Compound; Space group; System; measured; Theory; Calculated E_g [eV]
Ruddlesden-Popper Sr2TiO4; I4/mmm; -; band gap 3.52 eV (powder, 295 K, diffuse reflectance); HSE06 hybrid DFT; 3.54
tetragonal Cu3RhTiHf; P4mm; -; -; DFT-LDA; 0.00
SrAg2Sn2; Pmmn; -; -; DFT-LDA; 0.00
WRu8; I4/mmm; +3% shear strain between [001] and [110]; -; HSE06 hybrid DFT; 0.00